First-principles data

PBE+D3(BJ) predicts that Bi₃SbSeTe₅ (Pm) (-0.8% uniaxial strain parallel to [100]) has a mean atomic volume of 32.2 A^3/atom.
DFT-PBE predicts that V₃C₂F (P4̄m2) (+2.4% equibiaxial strain in (001)) has a mean atomic volume of 10.7 A^3/atom.
DFT-r2SCAN gives SrAl2PbO6 (P4/mmm) a mean atomic volume of 10.7 A^3/atom.
PET-MAD-S 1.6 (machine-learned potential) gives MgAg₂GeTe₄ (I4̄) (-1.6% equibiaxial strain in (001)) a mean atomic volume of 31.6 A^3/atom.
PET-OMAD-S (machine-learned potential) predicts that HfW₃C₂ (P6₃/mmc) (+2% equibiaxial strain in (0001)) has a mean atomic volume of 13.4 A^3/atom.
SevenNet-l3i5 (machine-learned potential) predicts that TiZr2O6 (C222) has a mean atomic volume of 24.1 A^3/atom.
MACE-MPA-0+D3(BJ) (machine-learned potential) gives SrSnO3 (Imma) (-0.75% biaxial strain in the (001) plane) a mean atomic volume of 13.3 A^3/atom. Experiment gives unstrained SrSnO3 (Pnma) a volume of 13.13 Å³/atom (diffraction).
MACE-MPA-0+D3(BJ) (machine-learned potential) predicts that Cs₃As (Fm3̄m) (under an applied pressure of 2 GPa) has a mean atomic volume of 37.4 A^3/atom. Experiment gives Cs3As (P63cm) at ambient pressure a volume of 46.77 Å³/atom (293 K, diffraction).
DFT-PBEsol predicts that CuSeO₄ (Cmcm) (+1.5% uniaxial strain parallel to [100]) has a mean atomic volume of 12.0 A^3/atom.
DFT-PBE predicts that SiSe₂ (P3₁21) has a mean atomic volume of 26.5 A^3/atom. In the lab, SiSe2 (Ibam) shows a volume of 28.25 Å³/atom (diffraction).
DFT-PBEsol predicts that InAlSb₂ (Cm) (+1.5% equibiaxial strain in (010)) has a mean atomic volume of 32.5 A^3/atom.
DFT-PBE predicts that InAlN2 (Pmn21) (at 4.5 GPa) has a mean atomic volume of 12.7 A^3/atom.
rev-vdW-DF2 predicts that Ga₃AlB₂N₆ (P3m1) has a mean atomic volume of 9.7 A^3/atom.
DFT-PBEsol gives LiReSbBi (I4/mmm) a mean atomic volume of 21.3 A^3/atom.
DFT-PBEsol predicts that Cd₃PAs (Cmme) has a mean atomic volume of 24.3 A^3/atom.
PBEsol+D3(BJ) predicts that Mg₂Cl₃Br (P6̄m2) has a mean atomic volume of 26.4 A^3/atom.
DFT-PBE gives InGaSbAs (Cm) a mean atomic volume of 29.8 A^3/atom.
DFT (LDA) gives InBP₂ (P4̄m2) a mean atomic volume of 17.2 A^3/atom.
DFT-PBEsol gives Hg₈S₅Se₃ (P3m1) a mean atomic volume of 26.8 A^3/atom.
Tersoff (force field) predicts that 2H-SiC (P6₃mc) (hexagonal wurtzite as starting point) has a mean atomic volume of 9.8 A^3/atom. As measured, SiC (P63mc) has a volume of 10.34 Å³/atom (diffraction).
PBE+D3(BJ) gives Nb₃ReS₄Se₄ (P3m1) (under an applied pressure of 4 GPa) a mean atomic volume of 18.2 A^3/atom.
PET-OMat-S (machine-learned potential) gives NbFeSb half-Heusler a mean atomic volume of 17.7 A^3/atom.
rev-vdW-DF2 gives TaGe (F-43m) a mean atomic volume of 24.9 A^3/atom.
DFT-r2SCAN predicts that PbSi₇ (Pm) has a mean atomic volume of 22.1 A^3/atom.